Calculations on Bi2Ga4O9 [Pbam] with evGW0 yield a calculated band gap of 5.13 eV. As measured, it has a band gap of 2.75 eV (powder).
With r2SCAN+rVV10, we obtain for iridarsenite (IrAs2) [P21/c] a volume of 17.5 Å³ per atom. Experimentally, it has a volume of 17.34 Å³/atom (diffraction).